r²SCAN+rVV10 gives Ti_W^0 in NbW2TiSe8 in P-6m2 (36-atom cell) a density of states within about 0.4 eV of the Fermi level of 0.446 states/eV per atom.
DFT (PBEsol) gives InAuCu7 in Imm2 a formation energy of -0.01 eV per atom.
r²SCAN+rVV10 gives Zr_In (3-fold site) in In3Se4 in R-3m (1 in 12) a density of states within about 0.4 eV of the Fermi level of 0.234 states/eV per atom.
PBEsol+DMFT predicts that Zn3Ru in I4/mmm has a largest lasting moment of a d shell in the paramagnet of 0.201 μB, a largest instantaneous moment of a d shell of 1.322 μB and a mass enhancement of the quasiparticles of 1.238.
MGGAC predicts that an atomically thin sheet of Sn2MgO3 in Pmmn (2 layers) has an electron affinity of 3.09 eV.
optB88-vdW predicts that Ga_Al in Cr3Si-type AlNb3 (12.5% Ga) (remark: doubtful: the cells may differ in a second way, such as a distortion that only some of them made, so their differences needn't come from the stated change) has a density of states within about 0.4 eV of the Fermi level of 1.244 states/eV per atom.
DFT (r2SCAN) gives Zr_Hf (10-fold site) in Ni3Hf4P8 in P-4m2 (12.5% Zr) a density of states within about 0.4 eV of the Fermi level of 0.394 states/eV per atom.
DFT (PBEsol) predicts that Mg_i^0 in Cr5MgS8 in I-4m2 (28-atom cell, from the pure elements) has a formation energy of -0.88 eV.
DFT (PBEsol) predicts that a neutral Pt-on-Si antisite in Pt5PbSi in P4/mmm (28-atom cell, from the pure elements) has a formation energy of 4.24 eV.
r²SCAN+rVV10 predicts that NiBaSi in Cmce has a formation energy of -0.53 eV per atom.
TM predicts that BiLaO4 in C2/c (remark: doubtful: it includes the strain energy of another functional's geometry) has a formation energy of -2.11 eV per atom.
rMS-RPBEl predicts that an InRh3(100) slab in Pmmn (6.8 Å film) has a work function of 4.49 eV.
rMS-RPBEl gives S_Cl in K4HClBr2 in P2/m (1 in 4) (remark: doubtful: differences from other cells or methods may come from unequal k-meshes, smearings or other settings) a largest spin moment on one atom of 0.513 μB.
DFT (r2SCAN) gives Al_Zn in ZnLu2O4 in C2/m (1 in 4) a net spin moment of the cell of 1 μB and a largest spin moment on one atom of 0.079 μB.
r²SCAN+rVV10 predicts that a BiCuS2(11-20) slab in R-3m (10.4 Å film) has an electron affinity of 4.22 eV.
PET-OMat-S (machine-learned potential) gives Cl_I in AuI in Cmme (1 in 16) (remark: doubtful: it includes the strain energy of another functional's geometry) a substitution energy of -0.39 eV.
DFT (r2SCAN) predicts that an atomically thin sheet of VSe2 in P6_3/mmc (4 layers) has a density of states within about 0.2 eV of the Fermi level of 0.348 states/eV per atom, a spin polarisation near the Fermi level of 61.40 % and a largest spin moment on one atom of 1.269 μB.
DFT (r2SCAN) gives Ga_Ge in CoHfGe in P4/nmm (1 in 8) a lattice constant a of 3.794 Å, a lattice constant c of 6.350 Å, a mean distance from the doped site to its 4 nearest neighbours of 2.411 Å and a change in volume per atom of 0.320 %.
DFT (PBEsol) gives a (0001)-oriented slab of PdRh (about 9 Å thick ({0001} on the underlying hexagonal axes), with Au for the outermost Pd) (remark: doubtful) a height between the outermost atoms of 6.981 Å and a distance from a replaced site to the nearest atom of the rest of the film of 2.894 Å.
r²SCAN+SOC predicts that a GaPt2Zr2(010) slab in C2/c (8.4 Å film) (remark: doubtful: it includes the strain energy of another functional's geometry) has a surface energy of 1.83 J/m².
DFT (PBEsol) predicts that YLa2Mg5 in I4/mmm has an elastic constant C33 of 46.87 GPa, an elastic constant C44 of 36.25 GPa, a Poisson's ratio (Hill average) of 0.315, a longitudinal speed of sound in a polycrystal of 3.951 km/s, a transverse speed of sound in a polycrystal of 2.052 km/s and an elastic Debye temperature of 228.2 K.
hybrid DFT (HSE06) predicts that C_i^0 in Pd8Si2P in P-1 (33-atom cell) has a density of states within about 0.4 eV of the Fermi level of 0.240 states/eV per atom.
hybrid DFT (HSE06) gives F_O (site 2 of 10) in Nb3TaO10 in P1 (1 in 20) a calculated widest gap near the Fermi level of 3.137 eV and a calculated gap between filled and empty levels of 0.000 eV.
DFT (PBEsol) predicts that a (110)-oriented slab of CuPt3 (about 10 Å thick ({100} on the underlying cubic axes), with Ni for the outermost Pt) has a calculated band gap of 0.00 eV.
In experiments on Bi2Te3 (R-3m), the volume is 33.87 Å³/atom (diffraction). r²SCAN+D3(BJ) predicts that Bi2Te3 in Cm has a volume of 35.4 Å³ per atom.
HSE12s predicts that a PtRh2(100) slab in Pnma (10.8 Å film) has a density of states within about 0.2 eV of the Fermi level of 0.853 states/eV per atom.
Experimentally, undoped Al2O3 (α (sapphire), R-3c) has a band gap of 8.8 eV. hybrid DFT (HSE06) predicts that Mo_Al in Rh2O3(II)-type Al2O3 (12.5% Mo) has a calculated widest gap near the Fermi level of 3.672 eV, a calculated gap between filled and empty levels of 3.672 eV and a net spin moment of the cell of 3 μB.
DFT (r2SCAN) predicts that v_Ga^0 (next to 6 Hf and 8 Pd) in Ga2Pd3Hf in P-3m1 (36-atom cell, from the pure elements) has a formation energy of 2.00 eV.
DFT (r2SCAN) gives a ZnHgMg2Se4(100) slab in I-42m (14.8 Å film) an electron affinity of 4.29 eV.
GAM gives the (11-20) surface of VCoSi in R-3m (7.5 Å film) (remark: doubtful: it includes the strain energy of another functional's geometry) a surface energy of 1.75 J/m².
DFT (LDA) predicts that P_i^0 in Ni2YGeP in I4mm (25-atom cell, from the pure elements) (remark: doubtful: it includes the strain energy of another functional's geometry) has a formation energy of 2.33 eV.
SCAN+rVV10 predicts that v_Te^0 in Sc8As3Te3Se in R-3m (30-atom cell, from the pure elements) (remark: doubtful: it includes the strain energy of another functional's geometry) has a formation energy of 3.58 eV.